Computed values

KLiSSe4 (I-4, no. 82); r2SCAN; volume per atom: 30.6 Å^3/atom
ScAgGa (Amm2); r²SCAN+rVV10; volume per atom: 18.2 Å^3/atom
YZrZnCd (I4/mmm); r2SCAN; volume per atom: 22.1 Å^3/atom
In6Al2P5As3 (Cm); r²SCAN+SOC; volume per atom: 25.2 Å^3/atom
F8NbTa (Cmmm, no. 65); HSE06+D3(BJ); volume per atom: 13.6 Å^3/atom
AuY4Zn (P4/mmm, no. 123); LDA; volume per atom: 24.5 Å^3/atom
rock salt SSc (Fm-3m, no. 225), +2.4% uniaxial strain along [110]; HSE06; volume per atom: 17.6 Å^3/atom; vs lab value: unstrained SSc (Fm-3m): volume 17.23 Å³/atom (diffraction)
W2RuPt (I4/mmm); r²SCAN+SOC; volume per atom: 14.9 Å^3/atom
H6Mo5W (P-62m, no. 189); r²SCAN-L; volume per atom: 8.8 Å^3/atom
GeSi7 (I-42m, no. 121), +1% biaxial strain in the (001) plane; Tersoff (force field); volume per atom: 20.5 Å^3/atom
CaLaO6SrTa (Cm, no. 8); SevenNet-0 (machine-learned potential); volume per atom: 15.0 Å^3/atom
Br2OSr2 (Ibam, no. 72); PBEsol; volume per atom: 26.6 Å^3/atom